Simulation summary

| Compound | Symmetry | Case | Functional | Remark | Result | experiment |
|---|---|---|---|---|---|---|
| MoTiSi2 | No. 11 | - | PET-OMat-S (machine-learned potential) | doubtful: it relaxed to a cell whose proportions differ from the given one's by over 8% | lowest optical phonon at the zone centre (negative if imaginary) 156.2 cm⁻¹ | - |
| GeTe | - | sheet | revPBE | doubtful | mean electron mass 0.11 electron masses | - |
| Zn5S3SeTe | No. 44 | neutral Se antisite on the S site (Se_{S}) (site 2 of 3), 30-atom cell, chemical potentials of the pure elements | PET-OMat-S (machine-learned potential) | - | defect formation energy 0.20 eV | - |
| BiGaSr3Ba3O2 | No. 115 | - | PBE+D3(BJ) | doubtful: it includes the strain energy of another functional's geometry | energy of formation -1.44 eV per atom | - |
| monoclinic BiBaO3 | No. 12 | Pb-on-Bi substitution (Pb_{Bi}) (site 1 of 2), 12.5% Pb substitution | PBEsol | - | density of states within about 0.4 eV of the Fermi level 0.122 states/eV per atom | - |
| ordered Mg0.25Zn0.75O | No. 221 | neutral Zn antisite on the Mg site (Zn_{Mg}), 32 atoms per supercell | PBE0@PBE | - | calculated widest gap near the Fermi level 3.732 eV; calculated gap between filled and empty levels 3.732 eV | Mg0.25Zn0.75O (alloy, wurtzite, P63mc): band gap = 3.8 eV (film, 300 K, optical absorption) |
| (100)-oriented ordered Si0.5Ge0.5O2 surface | No. 4 | film thickness 4.4 Å | LDA | - | calculated band gap 3.96 eV | - |
| (110)-oriented ZnTe surface | No. 216 | film thickness 8.6 Å | LDA+U | - | calculated band gap 1.94 eV | bulk ZnTe (F-43m): band gap = 2.26 eV (298 K) |
| ordered InSe0.5S0.5 | No. 186 | two-dimensional structure, 2 layers thick | r²SCAN+D3(BJ) | doubtful | ionization potential 6.02 eV | - |
| (11-20)-oriented ilmenite NaSbO3 surface | No. 148 | film thickness 10.7 Å | LDA | - | electron affinity 5.17 eV | - |
| (110)-oriented ordered W0.8Mo0.2 surface | No. 12 | film thickness 8.5 Å | PBE | - | surface energy 3.49 J/m² | - |
| TaS2 | R-3m | Cl substituting for S (site 2 of 2), 1 in 16 | PBE+D3(BJ) | - | lattice constant a 3.350 Å; lattice constant c 35.23 Å; mean distance from the doped site to its 3 nearest neighbours 2.606 Å; change in volume per atom 1.376 % | - |
| NiSi2 | No. 225 | neutral vacant Ni site (Va_{Ni}), in the silicon-rich limit, using a cell of 24 atoms | PBE | - | defect formation energy 1.23 eV | - |
| MoWSeTe3 | No. 156 | neutral F interstitial defect (F_{i}), 24 atoms per supercell | rev-vdW-DF2 | - | largest shift of a host atom 0.396 Å | - |
| ThGa | Pnma | neutral N interstitial, 32-atom cell | r²SCAN | - | largest shift of a host atom 0.182 Å | - |
| rock-salt TiN | Fm-3m | - | PBEsol | - | lattice constant a 4.206 Å; density 5.522 g/cm³; mean distance to the nearest neighbour 2.103 Å; shortest distance between two atoms 2.103 Å | a = 4.241 Å (powder), density = 5.4 g/cm³ (cubic, 293 K) |
| half-Heusler SnNiZr | No. 216 | - | PBEsol | - | volume 18.6 Å³ per atom | volume = 18.91 Å³/atom (diffraction) |
| W4Se7S | R3m | sheet, 1 layer | PBE+D3(BJ) | - | hole mass (harmonic mean over directions) 0.448 m_e | - |
| TaNb3O8 | Cmmm | neutral O vacancy (site 2 of 3), 24-atom cell | PBEsol | - | mean outward shift of the defect site's first shell of neighbours -0.046 Å; largest shift of a host atom 0.291 Å | - |
| Li | No. 164 | substitutional Sc (Sc_{Li}), sublattice concentration 1/72 | r²SCAN | doubtful: it includes the strain energy of another functional's geometry | substitution energy 1.09 eV | - |
| AlBiLaScO6 | No. 146 | - | PBE | doubtful: it includes the strain energy of another functional's geometry | energy of formation -2.74 eV per atom | - |
| (101)-oriented CuO surface | No. 131 | film thickness 10.1 Å | r²SCAN | - | work function 5.49 eV | CuO (tenorite, C2/c): work function = 5.3 eV |
| HfGeO4 | No. 13 | - | MACE-MPA-0 (machine-learned potential) | - | shear modulus (Hill average) 56.30 GPa; Young's modulus (Hill average) 151.7 GPa; highest zone-centre vibration of the computed cell 783.8 cm⁻¹; Poisson's ratio (Hill average) 0.347; longitudinal speed of sound in a polycrystal 5.854 km/s; transverse speed of sound in a polycrystal 2.834 km/s | - |
| ordered Sn0.5Si0.5O2 | No. 65 | - | rigid-ion Morse (force field) | - | volume 10.1 Å³ per atom | - |
| FeMnBa2O6 | No. 123 | F-on-O substitution (F_{O}) (next to 2 Mn), 16.7% F substitution | HSE06 | - | net spin moment of the cell 8 μB; largest spin moment on one atom 3.675 μB | - |
| MoS2 | - | two-dimensional structure, at an in-plane biaxial strain of +1.5% | HSE06@PBE | - | calculated widest gap near the Fermi level 2.228 eV; calculated gap between filled and empty levels 2.228 eV | - |
| SiC | P-6m2 | (11-20) surface, 10.8 Å film | PBE | - | surface energy 1.72 J/m² | SiC (hexagonal, P63mc): mean surface energy = 3 J/m² |
| TiMoTe4 | - | Bi substituting for Ti in a sheet, 16.7% Bi | optB86b-vdW | - | work function 5.02 eV | - |
| 4H-SnSe2 | No. 186 | - | PET-MAD-S 1.6+D3(BJ) (machine-learned potential) | - | volume 26.1 Å³ per atom | SnSe2 (P-3m1): volume = 25.74 Å³/atom (diffraction) |
| wurtzite GaAs | - | - | PBEsol | - | energy of formation -0.30 eV per atom | GaAs (F-43m): formation enthalpy = -0.369 eV/atom (298 K) |
| zincblende Si0.5Ge0.5 | - | Ga-on-Si substitution (Ga_{Si}), sublattice concentration 1/16 | PBE | - | substitution energy 0.14 eV | - |
| Al2Ga2In2Sb5As | No. 6 | - | PET-OMat-S+D3(BJ) (machine-learned potential) | - | longitudinal speed of sound in a polycrystal 4.010 km/s; transverse speed of sound in a polycrystal 2.211 km/s; elastic Debye temperature 236.5 K | - |